First-principles data

Calculations on Zn3SSeTe (space group Cm) with GGA-PBEsol (remark: doubtful) yield a static dielectric constant of 10.6.

With GGA-PBEsol, we obtain for Cs2PdBr3Cl (space group Amm2) a static dielectric constant of 5.2.

Calculations on HgZnMgO3 (space group P2/m, monoclinic) (uniaxially strained by -1% along [001]) with GGA-PBEsol (remark: doubtful) yield a static dielectric constant of 15.1.

Calculations on ZnLiSH (space group R-3m, rhombohedral) with GGA-PBEsol yield a static dielectric constant of 17.7.

Calculations on NiSrSeO6 (space group P312, trigonal) with DFT-LDA (remark: doubtful) yield a static dielectric constant of 10.8.

Calculations on Sr2GeO4 (space group I4/mmm) with GGA-PBEsol yield a static dielectric constant of 17.2.

With r²SCAN, we obtain for wurtzite MgSe (space group P63mc) (+0.75% biaxial strain in the (11-20) plane) a static dielectric constant of 6.8.

Calculations on PbSr3Se4 (space group P4/mmm, tetragonal) (-1% (001) biaxial strain) with GGA-PBEsol (remark: doubtful) yield a static dielectric constant of 30.1.

Calculations on AlP (aluminium phosphide) (space group P42/mnm, tetragonal) with GGA-PBEsol yield a static dielectric constant of 10.3. In experiments on AlP (F-43m), the static permittivity is 9.8 (compilation).

With GGA-PBEsol, we obtain for CaCdBa2Se4 (space group P2/m, monoclinic) a static dielectric constant of 21.3.

Calculations on Zn6GeO8 (space group Fm-3m, cubic) with r²SCAN yield a static dielectric constant of 16.8.

Calculations on Nb2YK2CsO8 (space group P-3m1, trigonal) with GGA-PBEsol yield a static dielectric constant of 11.5.

With r²SCAN, we obtain for BaAs2B2O7 (space group R32) (on the lattice of BaSb2B2O7) (remark: doubtful) a static dielectric constant of 12.4.

Calculations on InScAg2Br6 (space group R3, rhombohedral) with GGA-PBEsol yield a static dielectric constant of 14.8.

Calculations on Rb2PdS2 (space group Immm) with GGA-PBEsol yield a static dielectric constant of 9.3.

With GGA-PBEsol, we obtain for Li4Rb2KCsTe4 (space group I4mm, tetragonal) (-1.5% (001) biaxial strain) a static dielectric constant of 8.5.